First-principles data

MACE-MPA-0 (machine-learned potential) run on orthorhombic tridymite (SiO2) (C2221), -0.5% uniaxial strain along [100] finished: energy relative to the unstrained cell = 0.084 meV/atom, uniaxial stress, positive in tension = -0.327 GPa
PET-OMat-S (machine-learned potential) run on Ga5In5CoLa2 (No. 119) finished: volume = 23.9 Å³/atom
r2SCAN run on Sn3ZnO4, freestanding sheet finished: hole mass (harmonic mean over directions) = 4.969 m_e
PET-OMAD-S (machine-learned potential) run on Sn2Ni3Sb2 (No. 12), -1% biaxial strain in the (100) plane finished: energy relative to the unstrained cell = 1.301 meV/atom, mean in-plane stress, positive in tension = -1.137 GPa
PBE+D3(BJ) run on Ru2ClBr5 (No. 38), -1.5% uniaxial strain along [100] finished: density of states within about 0.2 eV of the Fermi level = 0.710 states/eV per atom, energy relative to the unstrained cell = 1.336 meV/atom, uniaxial stress, positive in tension = -1.327 GPa
PBEsol run on InGaAsBi (No. 25) (remark: doubtful) finished: density of states within about 0.2 eV of the Fermi level = 0.084 states/eV per atom
WC run on rock-salt HfN finished: elastic constant C44 = 122.1 GPa, Poisson's ratio (Hill average) = 0.256, longitudinal speed of sound in a polycrystal = 5.983 km/s, transverse speed of sound in a polycrystal = 3.426 km/s, elastic Debye temperature = 502.8 K; vs observed: C44 150 GPa (295 K, neutron scattering), Poisson's ratio 0.25 (cubic), Debye temperature 291 K (NaCl type, 298 K, diffraction, X-ray Debye-Waller factors)
SevenNet-l3i5 (machine-learned potential) run on Sn2Ni2CuAg3 (No. 115) (remark: doubtful: it relaxed to a cell whose proportions differ from the given one's by over 8%; without LO-TO splitting) finished: top optical phonon = 184 cm-1
PBEsol run on Mg2CdZn5O8 (Cm), -0.5% biaxial strain in the (001) plane finished: volume = 12.3 Å³/atom
vdW-DF2 run on Mo2W2S7Se (No. 6), -1.6% biaxial strain in the (001) plane finished: hole mass (harmonic mean over directions) = 0.851 m_e
PW91 run on MoWTe4, freestanding sheet, +0.8% biaxial strain in its plane (remark: doubtful: the k-points may have missed a band edge, or a crossing of bands) finished: ionization energy = 4.90 eV
PBEsol run on HgNa2I4 (No. 82) finished: volume = 41.7 Å³/atom
PBE run on VInCd2As4 (No. 82) finished: lattice constant a = 6.091 Å, lattice constant c = 11.75 Å, density = 5.258 g/cm³, mean distance to the nearest neighbour = 2.492 Å
PET-OMAD-S (machine-learned potential) run on InScYN3 (No. 156) finished: lowest optical phonon at the zone centre (negative if imaginary) = 107.1 cm⁻¹
HSE06@PBE run on Au7InO4 (No. 12), +3% biaxial strain in the (100) plane, other dimensions held finished: computed smallest direct gap = 1.470 eV
PBE+U run on Zn3MgO4 (No. 25), +1.6% uniaxial strain along [100], other dimensions held (remark: doubtful) finished: hole mass (harmonic mean over directions) = 0.730 m_e
PBEsol run on CuAl2 (No. 164), +2% biaxial strain in the (0001) plane finished: volume = 14.8 Å³/atom; vs observed: unstrained CuAl2 (I4/mcm): volume 14.96 Å³/atom (diffraction)
LDA run on B5P3As2 (No. 160), +1% biaxial strain in the (0001) plane finished: mean electron mass = 0.32 m_e
SevenNet-0 (machine-learned potential) run on GaSb, +2% biaxial strain in the (001) plane finished: lowest optical phonon at the zone centre (negative if imaginary) = 175.6 cm⁻¹
PBEsol run on Zr2N2O (No. 139), at 3 GPa finished: volume = 17.2 Å³/atom
rev-vdW-DF2 run on Ga2BiI (P3m1) finished: density of states within about 0.4 eV of the Fermi level = 0.332 states/eV per atom
revTPSS run on Pt4Ni4Ge3Si5 (Pm) finished: density of states within about 0.4 eV of the Fermi level = 0.285 states/eV per atom
PW91 run on MgO, +1.5% uniaxial strain along [110] finished: computed band gap = 4.38 eV; vs observed: unstrained MgO (Fm-3m): band gap 7.77 eV
r2SCAN run on Cd4SSe2Te (P3m1), +0.5% biaxial strain in the (0001) plane finished: lattice constant a = 4.394 Å, lattice constant c = 14.20 Å, density = 5.366 g/cm³, mean distance to the nearest neighbour = 2.646 Å, shortest distance from Te to its first shell of neighbours = 2.776 Å, longest distance from Te to its first shell of neighbours = 2.840 Å
PBEsol run on GaB12C2 (No. 166), -2.4% uniaxial strain along [0001] finished: mean transverse strain = 0.217 %
r2SCAN+rVV10 run on Ge2SiN4 (No. 74) finished: computed smallest direct gap = 2.873 eV
PBE+D3(BJ) run on PbI2, freestanding sheet, +2% biaxial strain in its plane finished: lowest optical phonon at the zone centre (negative if imaginary) = 59.12 cm⁻¹
LDA run on hexagonal close-packed Y, -0.75% uniaxial strain along [11-20] finished: lowest optical phonon at the zone centre (negative if imaginary) = 84.99 cm⁻¹
LDA run on TaCrO2S2 (No. 65), on the lattice of CrVO2S2 finished: density of states within about 0.2 eV of the Fermi level = 0.391 states/eV per atom, spin polarisation near the Fermi level = 40.57 %, largest spin moment on one atom = 2.393 μB
PBE+U run on Rh7Eu4As6 (No. 229) finished: energy of formation = -0.73 eV/atom
PBEsol run on TaCo6GeSi (No. 174), spins alternating (0001) planes finished: computed band gap = 0.00 eV
mBJ run on CdCsP3O6 (No. 146) finished: mean electron mass = 1.13 m_e